First-principles data

LiNiGeO4 in Imma by r²SCAN+U => mean atomic volume 9.6 Å^3/atom
Y3PoI7 in P3m1 by r²SCAN+rVV10 => mean atomic volume 41.0 Å^3/atom
BaCuPuO5 in C2/c by r²SCAN+U => mean atomic volume 15.4 Å^3/atom
CsDyVBr6 in P312 by r²SCAN+U+rVV10 => mean atomic volume 38.0 Å^3/atom
Ta2Ir3B5 in Imm2 by r²SCAN => mean atomic volume 11.0 Å^3/atom
KCuMnS3 in P21/m by r²SCAN => mean atomic volume 20.3 Å^3/atom
RbCuPaSe3 in Cmcm by r²SCAN+rVV10 => mean atomic volume 27.7 Å^3/atom
Mg2Co3Si in R-3m by r²SCAN => mean atomic volume 13.2 Å^3/atom
Ca2MgPt4Al3 in P-4m2 by r²SCAN => mean atomic volume 18.9 Å^3/atom
Na3PdRh3S8 in R-3m by r²SCAN => mean atomic volume 18.8 Å^3/atom
C10H10BrF6N2P in P21/c by r²SCAN+rVV10 => mean atomic volume 10.8 Å^3/atom
NpRu2RhB2 in Cmmm by r²SCAN => mean atomic volume 13.1 Å^3/atom
C30H26MnN4O4S2 in P-1 by r²SCAN+rVV10 => mean atomic volume 10.1 Å^3/atom
Co7Zn in Fm-3m by r²SCAN => mean atomic volume 11.2 Å^3/atom
YPt2Ge in Pnma by r²SCAN => mean atomic volume 18.2 Å^3/atom
Cr4Al11 in P-1 by r²SCAN => mean atomic volume 14.8 Å^3/atom
Mg2AuIn8 in P4/mmm by r²SCAN => mean atomic volume 24.2 Å^3/atom
MnPd2As in Fm-3m by r²SCAN => mean atomic volume 15.3 Å^3/atom
Dy12Re5C15 in P-62m by r²SCAN => mean atomic volume 15.7 Å^3/atom
Y2FeNpO8 in Cmmm by r²SCAN+U => mean atomic volume 13.7 Å^3/atom
Pt2CuZn in Cmmm by r²SCAN => mean atomic volume 13.8 Å^3/atom
MnAu4Zn2 in I4/mmm by r²SCAN => mean atomic volume 17.4 Å^3/atom
Cu9V4O18Cl2 in P-1 by r²SCAN+U => mean atomic volume 13.4 Å^3/atom [observed: volume 13.40 Å³/atom (diffraction)]
Ba4PdBi2Sb2 in C2/m by r²SCAN+rVV10 => mean atomic volume 37.4 Å^3/atom